When unstrained Ba2ZrS4 (I4/mmm) is measured, a = 4.854, c = 15.911 Å (single crystal, 100 K, single-crystal X-ray diffraction). PBEsol predicts that K2NiF4-type Ba2ZrS4 ((001)-plane biaxial strain: +1%) has a length of lattice vector a of 4.983 Å, a lattice parameter c of 15.57 Å, a volumetric mass density of 4.244 g/cm^3, an avg. NN distance rNN of 2.668 Å, a smallest first-neighbour distance of zirconium of 2.492 Å and a maximum first-shell Zr–neighbour separation r_max of 2.549 Å.
PBE predicts that HfZr3O8 (space group Amm2, No. 38) ((001)-plane biaxial strain: -1%) has a length of lattice vector a of 3.579 Å, a cell length b of 7.154 Å, a lattice parameter c of 10.58 Å, a volumetric mass density of 7.111 g/cm^3, an avg. NN distance rNN of 2.064 Å and a smallest first-neighbour distance of hafnium of 2.054 Å.